DFT results

When unstrained NiO (rhombohedral, R-3m) is measured, the ordered moment is 2 μB (for Ni, neutron diffraction). r²SCANh gives NiO [R-3m] (-1% uniaxial strain along [1-100]) a maximum atom-resolved spin moment of 1.672 μB, a strain energy of 0.756 meV atom⁻¹ and a σ (uniaxial, tension positive) of -2.673 GPa. HSE03 predicts that hexagonal vanadium diselenide (VSe₂) [P6₃/mmc] (on the lattice of VS2) has a maximum atom-resolved spin moment of 1.109 μB. CAM-B3LYP predicts that trigonal Cd₃HgMn₂Te₆ [P3m1] (remark: not the ground state) has a maximum atom-resolved spin moment of 4.672 μB. r2SCAN gives monoclinic Cu₂NiSiO₄ [P2/m] (+0.8% uniaxial strain along [001]) a maximum atom-resolved spin moment of 1.635 μB, a strain energy of 0.579 meV atom⁻¹ and a σ (uniaxial, tension positive) of 2.337 GPa. rVV10 gives rhombohedral Sn₂MoSiO₆ [R3] (remark: doubtful: two programs disagree under rVV10) a maximum atom-resolved spin moment of 1.223 μB. rVV10 predicts that TiReSeTe3 [P3m1] (remark: doubtful) has a maximum atom-resolved spin moment of 0.171 μB. HISS gives rhombohedral vanadium disulfide (VS₂) [R-3m] a maximum atom-resolved spin moment of 1.211 μB. HSE06 predicts that triclinic Hg₂MnZnS₂Se₂ [P1] has a maximum atom-resolved spin moment of 4.459 μB. r2SCAN predicts that EuOCl [R-3m] has a maximum atom-resolved spin moment of 6.047 μB. PBEsol gives orthorhombic CaVO₃ [Cmcm] (remark: doubtful: two programs disagree under PBEsol) a maximum atom-resolved spin moment of 0.756 μB. LDA+U predicts that monoclinic Ba₂SrNiO₄ [C2/c] has a maximum atom-resolved spin moment of 1.437 μB. AM05 predicts that trigonal SrMoF₆ [P312] (+1.6% biaxial strain in the (11-20) plane) has a maximum atom-resolved spin moment of 1.635 μB, a strain energy of 0.768 meV atom⁻¹ and a mean in-plane stress (negative in compression) of 0.513 GPa. In experiments on CuCrO2 (R-3m), the ordered moment is 2.8 μB (for Cr, give or take 0.2, the largest moment of an elliptical helix, at 5 K, by neutron diffraction, on a single crystal). B3PW91 gives orthorhombic cuprous chromite (CuCrO₂) [Cmcm] (+1.5% uniaxial strain along [100]) a maximum atom-resolved spin moment of 2.828 μB. PBEsol predicts that MnSnF6 [P-1] (remark: not the ground state) has a maximum atom-resolved spin moment of 4.318 μB. PBEsol gives tetragonal Mg₆LaTi [P4/mmm] (remark: not the ground state; doubtful: two programs disagree under PBEsol) a maximum atom-resolved spin moment of 0.895 μB. PBEsol+SOC predicts that NaLi2MoF6 [R-3] has a maximum atom-resolved spin moment of 2.534 μB and a maximum absolute local orbital moment of 0.070 μB. r2SCAN gives M'-gadolinium tantalate (-2% biaxial strain in the (001) plane) a maximum atom-resolved spin moment of 6.928 μB, a strain energy of 9.094 meV atom⁻¹ and a mean in-plane stress (negative in compression) of -5.965 GPa. BEEF-vdW gives monoclinic MgCuF₄ [P2₁/c] a maximum atom-resolved spin moment of 0.729 μB. LDA predicts that trigonal Cd₂MnI₆ [P-31m] (on the lattice of Ca2MnI6) has a maximum atom-resolved spin moment of 4.300 μB. In the lab, unstrained FeTaO4 (P42/mnm) shows an ordered moment of 2.96 μB (for Fe, 77 K). HSE06 gives tetragonal iron(III) tantalate (FeTaO₄) [I-4m2] (-1.2% biaxial strain in the (001) plane) (remark: doubtful: the result may have an error that comes from the set-up or the analysis) a maximum atom-resolved spin moment of 4.117 μB. r²SCAN-L gives monoclinic TaMnCrS₆ [Cm] a maximum atom-resolved spin moment of 3.032 μB. MS-PBEl gives orthorhombic YMoO₃ [Pnma] (remark: not the ground state) a maximum atom-resolved spin moment of 2.436 μB. Experimentally, unstrained Ba2LaRuO6 (P-1) has an ordered moment of 1.96 μB (powder, for Ru, neutron diffraction). r2SCAN predicts that triclinic Ba₂LaRuO₆ [P-1] (+0.5% biaxial strain in the (100) plane) (remark: not the ground state) has a maximum atom-resolved spin moment of 1.822 μB, a strain energy of 0.422 meV atom⁻¹ and a mean in-plane stress (negative in compression) of 0.861 GPa. HSE06 gives MoN2F4 [P-1] (at 2 GPa) a maximum atom-resolved spin moment of 1.215 μB. r2SCAN predicts that orthorhombic Sr₄BiMoH₄ [Cmmm] (remark: doubtful: two programs disagree under PBEsol) has a maximum atom-resolved spin moment of 4.387 μB. When LaFeO3 (Pnma) is measured, the ordered moment is 4.6 μB (for Fe). HSE06 predicts that LaFeO3 [Imma] has a maximum atom-resolved spin moment of 4.186 μB. EV93 gives monoclinic CuCl₃ [C2/m] (-1.2% uniaxial strain along [001]) a maximum atom-resolved spin moment of 0.727 μB. r2SCAN predicts that BaOsRuO6 [P312] (remark: doubtful) has a maximum atom-resolved spin moment of 1.429 μB. HISS predicts that LaNiO4 [P-1] (-1% uniaxial strain along [001]) has a maximum atom-resolved spin moment of 0.898 μB. vdW-DF-cx+U predicts that monoclinic Mg₂VO₃ [C2/m] has a maximum atom-resolved spin moment of 2.589 μB. HSE12 predicts that trigonal ZrVSe₃Te [P3m1] has a maximum atom-resolved spin moment of 1.859 μB. LDA gives cubic Zn₂VO₄ [Fd-3m] a maximum atom-resolved spin moment of 1.052 μB.